The (100) surface of ZnP2 (Pna21) (13.8 Å film) was studied in r²SCAN+D3(BJ), where its calculated minimum direct energy gap equals 1.884 eV. Experimentally, bulk ZnP2 (P41212) has a smallest direct gap of 2.46 eV (optical spectra).

NiFeZrSi2 (100) (I-4m2) (3.7 Å film) was studied in HSE06 (remark: doubtful), where its workfunction equals 4.1 eV.

Within LDA, the (101) surface of PdSn4 (P4/nbm) (8.5 Å film) is found to have a workfunction of 4.4 eV.

Within PBEsol+DMFT, Ni substituting for Si (site 4 of 6) in Ru5Co3Ge2Si6 (P4mm) (8.33% Ni) is found to have a largest long-lived d-shell local moment in the paramagnetic state of 0.268 μ_B and a highest instantaneous on-site magnetic moment of the d electrons of 1.432 μ_B.

SnGeO3 (P21/c) was studied in LDA, where its directional harmonic mean hole mass ⟨1/mh*⟩⁻¹ equals 1.237 mₑ.

Al4Pt7Pd5 (Amm2) was studied in EAM (force field) (remark: doubtful), where its transverse wave speed cT in a polycrystalline solid equals 2.041 km/s and its Debye temperature (elastic) equals 278.7 K.

A sheet of TiSnPtS6 (R3) (3 layers) was studied in LDA (remark: doubtful: the cells may differ in a second way, such as a distortion that only some of them made, so their differences needn't come from the stated change), where its EA equals 6.0 eV.

Within PBEsol, the (11-20) surface of Cd2ZnS2Te (P3m1) (10.4 Å film) is found to have a calculated minimum direct energy gap of 1.052 eV.

Within DD-r²SCANH, Tl at the Sn position in SnRbCl3 (R-3) (25% Tl) is found to have a calculated HOMO-LUMO energy gap ΔEHL of 2.585 eV, a M_tot per cell of 1 μ_B and a largest on-site spin moment of 0.324 μ_B.

Within MACE-MPA-0 (machine-learned potential), GaAlCo6Fe4 (C2/m) is found to have a formation energy per atom of -0.2 eV/atom.

Within TM, IrNi (Pmmn) is found to have a N(E) within ~0.4 eV of EF of 1.438 states/eV per atom.

Bi4Y5S (001) (I4/m) (6.1 Å film) was studied in HSE03, where its calculated band gap Eg equals 0.0 eV.

Within PBEsol, Ni8Ca (I4/mmm) is found to have a N(E) within ~0.4 eV of EF of 1.556 states/eV per atom, a spin polarisation of the electronic states near the Fermi level of -54.29 % and a largest on-site spin moment of 0.535 μ_B.

Within HSE06, Zn at the Ni position in NiCoIr2 (I4/mmm) (1 in 8) is found to have a N(E) within ~0.4 eV of EF of 0.429 states/eV per atom, a spin polarisation of the electronic states near the Fermi level of -32.10 % and a largest on-site spin moment of 2.451 μ_B.

Within HSEsol, the (100) surface of HfNi2B2 (I4/mmm) (10.2 Å film) is found to have a workfunction of 4.4 eV.

Within PBEsol+DMFT, Mn4FePt3 (Pmmm) is found to have a calculated band gap Eg of 0.0 eV.